Simulation summary

crystal  symmetry  system  functional  result  lab value
Ba3 Er2 P4 S16  No. 60  -  vdW-DF3-opt2  formation energy per atom -1.25 eV per atom  -
body-centered cubic potassium  -  -  revPBE+D3  elastic stiffness c33 4.7 GPa; elastic stiffness c44 3.1 GPa; elastic stiffness c66 3.1 GPa  C44 = 1.88 GPa (single crystal, 298 K, adiabatic)
Gd3Ga5O12  Ia-3d  -  HSE06+D3  formation energy per atom -2.71 eV per atom  -
alpha-antimony tetroxide  -  -  HSE06, corrected for spin-orbit coupling  computed band-gap energy 3.32 eV  band gap = 3.26 eV (powder, UV-vis absorption at room temperature)
potassium trimolybdate  No. 15  -  PBEsol  volume per atom 16.4 Å³/atom  volume = 16.02 Å³/atom (diffraction)
KTP-type thallium titanyl phosphate  -  -  PBEsol  volume per atom 13.8 Å³/atom  volume = 13.72 Å³/atom (293 K, diffraction)
YCrO4  I41/amd  -  r2SCANh  volume per atom 13.1 Å³/atom  volume = 13.17 Å³/atom (diffraction)
C15 ZrMo2  -  -  LDA  formation energy per atom -0.12 eV per atom  formation enthalpy = -17.4 kJ/mol, or -0.06011 eV/atom (powder, high-temperature direct synthesis calorimetry)
alpha-beryllium hydride  No. 72  -  vdW-DF-cx  elastic stiffness c33 90.6 GPa; elastic stiffness c44 31.1 GPa; elastic stiffness c66 24.8 GPa  -
FeGa3  P42/mnm  -  PBE  formation energy per atom -0.23 eV per atom  formation enthalpy = -99.2 kJ/mol (powder, 298 K, direct synthesis calorimetry)
Cs2Hg3S4  Ibam  -  r2SCAN  volume per atom 30.3 Å³/atom  volume = 29.19 Å³/atom (293 K, diffraction)
dolomite (calcium magnesium carbonate)  -  -  vdW-DF-cx  polycrystalline shear modulus G 45.8 GPa; polycrystalline Young's modulus E 118 GPa; isotropic Poisson's ratio 0.288; elastic stiffness c11 200 GPa; elastic stiffness c12 66.7 GPa; elastic stiffness c13 57.9 GPa  shear modulus = 45 GPa (dolomite), Young's modulus = 116.6 GPa (dolomite), Poisson's ratio = 0.292 (trigonal, 298 K, Hill average from measured single-crystal stiffnesses, ultrasonic pulse), C11 = 205 GPa (dolomite, 298 K), C12 = 71 GPa (dolomite, 298 K), C13 = 57.4 GPa (ultrasonic)
chalcopyrite cadmium germanium arsenide  -  -  r2SCAN0  computed band-gap energy 1.36 eV  band gap = 0.53 eV
rock-salt barium oxide  -  -  r2SCAN0  formation energy per atom -2.75 eV per atom  formation enthalpy = -558.2 kJ/mol (298 K)
Eu1 Ge1 S4 Zn1  No. 70  -  r2SCAN0  computed smallest valence-to-conduction band separation at the same k-point 2.24 eV  Eu1 Ge1 S4 Zn1 (orthorhombic, Fdd2): band gap = 2.26 eV (single crystal)
vysotskite (PdS)  P42/m  -  PBE0  computed band-gap energy 1.53 eV  band gap = 1.6 eV
wulfenite (lead molybdate)  No. 88  structure from r2SCAN relaxation  QSGW with the vertex  computed smallest valence-to-conduction band separation at the same k-point 4.88 eV  -
RbTbSe2 (rubidium terbium selenide)  No. 166  -  HSE06  formation energy per atom -1.95 eV per atom  -
scheelite-type CaMoO4  I41/a  -  optB88-vdW  elastic stiffness c33 128 GPa; elastic stiffness c44 35.8 GPa; elastic stiffness c66 44.2 GPa  C33 = 126.5 GPa (tetragonal, single crystal, 298 K), C44 = 36.9 GPa (tetragonal 4/m, single crystal), C66 = 45.8 GPa (powellite, single crystal, 298 K)
2H-tin disulfide  -  -  r2SCAN  elastic stiffness c33 12.5 GPa; elastic stiffness c44 4.6 GPa; elastic stiffness c66 46.8 GPa  C33 = 39 GPa (2H (also labelled 1T), trigonal berndtite, single crystal, 295 K, rho*v_L^2 from time-domain Brillouin scattering velocity)
Heusler Co2FeSi  -  -  HSEsol  formation energy per atom -0.53 eV per atom  formation enthalpy = -154 kJ/mol (powder, 298 K, high-temperature direct synthesis calorimetry)
Tl3AsSe3  R3m  on the r2SCAN+rVV10 structure  PBE0  computed smallest valence-to-conduction band separation at the same k-point 1.62 eV  band gap = 1.3 eV
CeWO4Cl  Pc  -  r2SCAN+D3  spin magnetic moment of Ce 0.95 μ_B  -
rubidium chlorate  No. 160  -  BEEF-vdW  unit cell dimension a 6.209 Å; c-axis lattice parameter 8.851 Å  a = 6.092, c = 8.129 Å (KBrO3 type)
chalcopyrite AgGaSe2  I-42d  -  MS2  polycrystalline shear modulus G 15.9 GPa; polycrystalline Young's modulus E 43.7 GPa; isotropic Poisson's ratio 0.372; elastic stiffness c11 74.1 GPa; elastic stiffness c12 50.0 GPa; elastic stiffness c13 49.1 GPa  C11 = 80.1 GPa (inelastic neutron scattering), C12 = 51.6 GPa (inelastic neutron scattering), C13 = 52.6 GPa (inelastic neutron scattering)
orthorhombic iron disilicide  -  -  HSE06  computed smallest valence-to-conduction band separation at the same k-point 1.75 eV  smallest direct gap = 0.89 eV (beta-FeSi2, single crystal, 80 K, photoconductivity)
AlB2-type CrB2  P6/mmm  -  PBE0  incompressibility 244 GPa  bulk modulus = 228 GPa
orthorhombic barium iodide  -  -  revPBE+D3  formation energy per atom -1.88 eV per atom  formation enthalpy = -605 kJ/mol, or -2.09 eV/atom (298 K)
TlTaS3 (thallium tantalum sulfide)  No. 62  -  SCAN  computed smallest valence-to-conduction band separation at the same k-point 0.79 eV  optical gap = 0.78 eV (at an unstated temperature)
BaCrO4  Pnma  on the r2SCAN structure  B3LYP  computed smallest valence-to-conduction band separation at the same k-point 4.72 eV  band gap = 2.6 eV
strontium azide  No. 70  -  r2SCAN  computed smallest valence-to-conduction band separation at the same k-point 4.16 eV  -
LaRu4P12  Im-3  -  vdW-DF2  formation energy per atom -0.52 eV per atom  -